Simulation summary

compound & symmetry & case & functional & remark & result & experiment \\
\hline
tetragonal As2 Co1 Li2 Mn1(001) & P-4m2, no. 115 & 12.4 Å thick film & GGA-PBEsol & doubtful & density of states N(E) averaged over approximately EF ± 0.2 eV 0.575 states/eV per atom; spin polarization around the Fermi energy -16.27 %; largest local magnetic moment (spin contribution) 2.370 μB & - \\
monoclinic Ni2 Pd1 Si8 Ti5 & Pm, no. 6 & - & MACE-MPA-0 (machine-learned potential) & - & formation energy per atom -0.5 eV/atom & - \\
monoclinic N3 Nb3 P1 Ta1 & Pm, no. 6 & neutral H in an interstitial position (H_i), vs. pure elements, 32 atoms/cell & PET-OMat-S (machine-learned potential) & - & formation enthalpy 0.5 eV & - \\
tetragonal In1 N2 Y1(110) & P4/mmm, no. 123 & 9.5 Å thick film & PW91 & doubtful & density of states N(E) averaged over approximately EF ± 0.2 eV 0.052 states/eV per atom & - \\
triclinic Al1 Ga1 S3 & P-1, no. 2 & neutral Ga vacancy (VGa), supercell size: 30 atoms & r²SCAN & - & total magnetization of the cell 1 μB; largest local magnetic moment (spin contribution) 0.349 μB & - \\
KMgBi & P4/nmm & (100) surface, 12.2 Å film & HSE06@PBE & - & calculated electronic band gap 0.9 eV & bulk KMgBi (P4/nmm): band gap 0.02 eV (single crystal, 5.2 K, scanning tunnelling spectroscopy) \\
trigonal Mo1 Se3 Y1 & P3m1, no. 156 & 2D sheet, 1 ML & PBE+D3(BJ) & - & cleavage energy Ecl 0.5 J m-2 & - \\
monoclinic HfO2 & P21/c & (001) surface, 10.3 Å film & SevenNet-l3i5 (machine-learned potential) & - & surface energy per unit area 1.3 J m-2 & - \\
wurtzite cadmium telluride(10-10) & - & 12.1 Å thick film & PBEsol+D3(BJ) & doubtful: it includes the strain energy of another functional's geometry & surface energy per unit area 0.4 J m-2 & - \\
rock-salt germanium telluride & - & - & GGA-PBE & - & V/N 27 Å³ per atom & volume 26.81 Å³/atom (diffraction) \\
orthorhombic ordered WSi0.5Ge1.5(010) & Amm2, no. 38 & 4.7 Å thick film & PET-MAD-S 1.6 (machine-learned potential) & - & surface energy per unit area 1.7 J m-2 & - \\
orthorhombic ordered PtGe0.5Si0.5 & Pmc2_1, no. 26 & - & GGA-PBEsol & doubtful: it includes the strain energy of another functional's geometry & formation energy per atom -0.6 eV/atom & - \\
trigonal C1 Ge1 Si4(11-20) & P3m1, no. 156 & 5.4 Å thick film & DFT-LDA & doubtful: it includes the strain energy of another functional's geometry & surface energy per unit area 1.0 J m-2 & - \\
InS & Pnnm & (010) surface, 16.0 Å film & r²SCAN & doubtful: it includes the strain energy of another functional's geometry & surface energy per unit area 1.0 J m-2 & - \\
ZrTiN2 & Pmmn & (010) surface, 6.6 Å film & GGA-PBEsol & - & density of states N(E) averaged over approximately EF ± 0.2 eV 0.380 states/eV per atom & - \\
face-centered cubic copper & - & substitutional Mg dopant (MgCu), 1-in-27 replacement & GGA-PBE & - & mean dopant–neighbour distance over the 12 closest atoms 2.620 Å & - \\